Simulation summary

With DFT-PBEsol, we obtain for tetragonal ordered Hf0.75Zr0.25O2 (space group P-42m) (biaxially strained by -1% in the (001) plane) a strain normal to the (001) plane of 0.453 %.
Calculations on monoclinic NiAuSn6Bi2 (space group P2) with PET-OMat-S (machine-learned potential) yield an energy of formation of -0.1 eV per atom.
With MEAM (force field), we obtain for hexagonal MoPt (space group P-6m2) (remark: without LO-TO splitting) a top optical phonon of 352 cm⁻¹.
With DFT (r2SCAN), we obtain for orthorhombic TiWO5 (space group Pmm2) (-1.6% [010] uniaxial strain) a volume of 13 Å³ per atom.
Calculations on monoclinic PbGeSiN4 (space group Pm) with PBE+D3(BJ) (remark: doubtful: it includes the strain energy of another functional's geometry) yield an energy of formation of 0.1 eV per atom.
Calculations on orthorhombic InPO4 (space group Pnma) (+2.4% [010] uniaxial strain) with DFT (r2SCAN) yield an energy relative to the unstrained cell of 2.693 meV/atom and a uniaxial stress, positive in tension of 3.245 GPa.
With PBE+U, we obtain for hexagonal NaFeP3O9 (space group P-6c2) an energy of formation of -2.5 eV per atom.
With HSEsol, we obtain for a 2D sheet of In2Sb4Te9 a calculated smallest direct gap of 0.399 eV.
With rev-vdW-DF2, we obtain for WTaSe3Te (space group P3m1) a density of states within about 0.2 eV of the Fermi level of 0.477 states/eV per atom.
Calculations on Zr3CN (space group R3c) (+1.2% biaxial strain in the (0001) plane) with DFT-PBE yield a volume of 15 Å³ per atom.
Calculations on ceria (CeO2) with SevenNet-0 (machine-learned potential) (remark: without LO-TO splitting) yield a top optical phonon of 410 cm⁻¹. In the lab, it shows a highest zone-centre phonon of 464 cm⁻¹ (cubic fluorite, ceramic, 300 K, Raman scattering).
With DFT-PBEsol, we obtain for cubic Si7C (space group P-43m) (biaxially strained by -3% in the (001) plane) a volume of 17 Å³ per atom.